crystal; space group; case; observed; functional; remark; theoretical VBM–CBM gap [eV]
Ge3Si; P-6m2; +1.5% uniaxial strain along [0001]; -; HSEsol; -; 0.7
HfN3TaZr; P3m1; -; -; PBEsol; -; 0.0
Se2SnTe2Zr; P2/m; -; -; r2SCAN+rVV10; -; 0.0
rhombohedral barium titanate; R3m; +0.8% (0001) biaxial strain; unstrained BaTiO3 (tetragonal, P4mm): band gap 3.3 eV; GW (G₀W₀@PBE); -; 4.3
Cu4Ge2Hf3; P-62m; -; -; LDA; -; 0.0
NaSbO2; P4mm; +2% biaxial strain in the (110) plane; -; PBEsol; doubtful; 1.1
Ag5Ba2LaSe6; C2/m; -; -; HSE06@PBE; -; 2.1
wurtzite InP; P63mc; -; InP (P63mc): band gap 1.42 eV (nanostructure, 300 K, photoluminescence); HSE06; -; 1.3
NiPd3Si8; Pmmm; keeping the Co3NiSi8 lattice; -; r2SCAN; -; 0.0
B2Ga2N3P; Pmm2; at 6 gigapascals; -; LDA; -; 0.0
AsBrNaY; R3m; under biaxial strain of +2% in the (0001) plane, other dimensions fixed; -; PBE; -; 2.2
Cr2HfN6Ta3; Pmm2; -; -; PBE; -; 0.0
TiIn2; I4/mmm; -; -; LDA; -; 0.0
FeSeS; Pmn21; -1.2% biaxial strain in the (100) plane; -; TPSS; -; 0.9
MoS4W; P-6m2; +1.5% (0001) biaxial strain; unstrained MoS4W (alloy, P63/mmc): band gap 1.4 eV (photoluminescence at ambient conditions); GW (G₀W₀@LDA); -; 1.2
O4SiW; P4/mmm; at 5 gigapascals; -; PBE; -; 0.0
InAlO3; Imma; -1% biaxial strain in the (010) plane; -; HSE06@PBE; -; 3.3
MgSSeZn; R3m; -; -; PBE; -; 0.5
Ag5CuSb2; Pm; -; -; LAK; -; 0.0
BaIn4Sb4Sr; P-3m1; -; -; PBE; -; 0.0
gallium selenide; -; 2D sheet; -; PBEsol+D3; -; 2.2
W4S3Se4Te; P3m1; at 1.5 GPa; -; r2SCAN+D3(BJ); -; 0.6
O8Si2TaY; I-4m2; uniaxial strain ε = +1% along [100]; -; PBE; -; 3.3
In5GaP6; P3m1; -0.75% uniaxial strain along [0001]; -; HSE06@PBE; -; 1.2